First-principles data

We ran r²SCAN on Pb4 S2 Se1 Te1 (100) (#12) (slab thickness = 7.0 Å) and found that its mean nearest-neighbour (NN) spacing is 2.769 Å, its separation of the film's two opposite outermost atomic planes is 6.422 Å and its min. internuclear distance is 2.535 Å. Measurements on HfTiO4 (orthorhombic, Pbcn) find an optical gap of 3.42 eV (nanostructure, nanocrystalline sputtered film, allowed indirect transition, optical transmission). When a (100) slab of HfTiO4 (hafnium titanate) (#31) (slab thickness = 3.9 Å) is calculated with HSEsol, the calculated band gap is 5.88 eV. Experimentally, bulk PbO (P4/nmm) has a band gap of 1.94 eV (300 K, optical absorption). We ran GGA-PBEsol on a two-dimensional crystal of alpha-plumbous oxide (#129) (2-layer-thick film) and found that its calculated band gap is 1.98 eV. When Hg5 S3 Te2 (11-20) (#160) (slab thickness = 8.8 Å) is calculated with PET-OMat-S (machine-learned potential), the surface energy γ is 0.03 J/m^2. When Hg4 Se5 Zn1 (#160) is calculated with GGA-PBE (remark: doubtful: it includes the strain energy of another functional's geometry), the formation energy from the elements is -0.27 eV per atom. When the point defect Se_Te^× (site 5 of 5) in Sb4 Se1 Te5 (#1) (cell size N_atoms = 30) is calculated with PBE0@PBE, the calculated max. energy gap near E_F is 0.753 eV and the calculated occupied-unoccupied gap is 0.753 eV. When the point defect Al_Sn in O6 Se2 Sn1 (#205) (1 out of 4) is calculated with r²SCAN, the net spin magnetisation per cell is 0.999 μB and the largest single-site spin moment (m_max) is 0.093 μB. We ran vdW-DF-cx on Al2 B2 Ga1 N6 Sc1 (#8) (remark: doubtful: it includes the strain energy of another functional's geometry) and found that its mixing enthalpy with respect to Cm GaAl3B2N6 and Cm GaSc3B2N6 is -26.05 meV/atom.